First-principles data

Compound & Symmetry & System & Theory & Remark & Result & observed \\
\hline
ZrHfGe2Si2 & C2, #5 & - & GGA-PBEsol & - & volume 16.7 Å³ per atom & - \\
manganese monoselenide (MnSe) & P6_3/mmc, #194 & ε_[0001] = +1%, uniaxial & r²SCAN & - & lowest optical phonon at the zone centre (negative if imaginary) 94.00 cm⁻¹ & - \\
Ga3Al2PAs4 & R3m, #160 & ε_[0001] = -1%, uniaxial & GGA-PBE & - & energy relative to the unstrained cell 0.968 meV/atom; uniaxial stress, positive in tension -1.281 GPa & - \\
yttrium orthotantalate (YTaO4) & P2_1, #4 & - & AM05 & doubtful: it includes the strain energy of another functional's geometry & formation energy -3.16 eV per atom & YTaO4 (M' monoclinic, P2/c): formation enthalpy = -2067 kJ/mol (powder, 298 K, oxide melt solution calorimetry with literature oxide enthalpies) \\
BaZr3 & Fm-3m & - & GGA-PBEsol & - & computed band gap 0.00 eV & - \\
SnWS3Se & Ima2, #46 & - & SevenNet-0 (machine-learned potential) & - & lowest optical phonon at the zone centre (negative if imaginary) -74.49 cm⁻¹ & - \\
In2Al3N5 & R-3m & +2.4% biaxial strain in the (0001) plane, other dimensions held & GGA-PBE & - & hole mass (harmonic mean over directions) 0.800 m_e; energy relative to the unstrained cell 18.27 meV/atom; mean in-plane stress, positive in tension 11.52 GPa & - \\
LiVF6 & P2_1/c, #14 & - & r²SCAN & - & net magnetic moment 0.00 μB per atom & - \\
marcasite-type osmium diphosphide & - & ε_[100] = -2%, uniaxial & GGA-PBEsol & without LO-TO splitting & highest zone-center phonon frequency 542 cm⁻¹ & - \\
BC2P & P222_1, #17 & ε_[100] = -1.2%, uniaxial & GGA-PBE & - & volume 8.3 Å³ per atom & - \\
MgNi2Ga & Fm-3m, #225 & - & GGA-PBEsol & - & bulk modulus 138 GPa & - \\
super-tetragonal bismuth iron oxide & - & - & GGA-PBEsol & not the ground state & largest spin moment on one atom 3.754 μB & BiFeO3 (R3c): ordered moment = 3.9 μB (for Fe, give or take 0.2, including the spin that spreads onto neighbouring oxygen, at 5 K, by inelastic neutron scattering, on a single crystal) \\
SnO & Cmc21 & - & GLLB-SC & - & hole mass (harmonic mean over directions) 0.937 m_e & - \\
SnPtS2Se2 & - & sheet, +2.4% biaxial strain in its plane & rSCAN & - & hole mass (harmonic mean over directions) 0.447 m_e & - \\
strontium dibromide (SrBr2) & P4_2/mnm, #136 & - & r²SCAN & - & density 3.480 g/cm³; mean distance to the nearest neighbour 3.053 Å; lattice constant a 7.111 Å; lattice constant c 4.670 Å; mean distance from the Sr site to its 6 nearest neighbours 3.057 Å & SrBr2 (P4/n): density = 4216 kg/m³ (297 K) \\
TiNbC2 & P-6m2, #187 & - & AM05 & - & computed band gap 0.00 eV & - \\
Al4TeSe2S & R3m, #160 & - & LDA & - & volume 24.5 Å³ per atom & - \\
h-magnesium monoxide & P6_3/mmc, #194 & under biaxial strain of -2.4% in the (11-20) plane & GGA-PBEsol & - & lowest optical phonon at the zone centre (negative if imaginary) 285.9 cm⁻¹; mean electronic relative permittivity 3.037; long-wavelength refractive index (mean over directions) 1.743 & unstrained MgO (Fm-3m): refractive index = 1.736 (visible spectrum); unstrained MgO (NaCl type, Fm-3m): electronic permittivity = 3 \\
GaAlPSb & Pmm2, #25 & - & PBE0@PBE & doubtful: the step to a band edge, which was taken from another method's bands, may not hold here & computed smallest direct gap 1.665 eV & - \\
CdCoO2 & R-3m, #166 & under biaxial strain of +2.4% in the (0001) plane & PET-OMat-S (machine-learned potential) & - & energy relative to the unstrained cell 8.692 meV/atom; mean in-plane stress, positive in tension 4.910 GPa & - \\
CaCdF4 & P4/mmm, #123 & under biaxial strain of +1.6% in the (100) plane & HSE & - & computed band gap 6.09 eV & - \\
LiFeS2 & P-3m1, #164 & applied [0001]–[1-100] shear of +5.4% & LDA & - & mean distance to the nearest neighbour 2.289 Å; shortest distance from Fe to its first shell of neighbours 2.233 Å; longest distance from Fe to its first shell of neighbours 2.257 Å & - \\
Ta3VC4 & P2_1/m, #11 & - & PET-OMAD-S (machine-learned potential) & without LO-TO splitting & highest zone-center phonon frequency 729 cm⁻¹ & - \\
argutite (germanium(IV) oxide) & - & - & GGA-PBEsol & - & mean electron effective mass 0.20 electron masses & - \\